Q: What does vdW-DF2 give for TiTe (space group P-6m2)?
A: The calculated energy band gap is 0.00 eV.

Task: estimate the RS-DDH result for Rb2ZrCl4Br2 (space group I4/mmm) (fixed Rb2TiCl4Br2 cell).
Answer: calculated energy band gap 5.48 eV
As measured, unstrained Rb2ZrCl4Br2 (alloy, Fm-3m) has an optical gap of 3.78 eV (optical band gap).

Task: estimate the PBEsol result for CsTlPb2Cl6 (space group R3).
Answer: calculated energy band gap 2.61 eV

Q: What does PBEsol give for Ta2O5 (space group C2/m) (at 9 GPa)?
A: The calculated energy band gap is 2.14 eV.
Experiment gives Ta2O5 (phase not stated) at ambient pressure a band gap of 3.9 eV.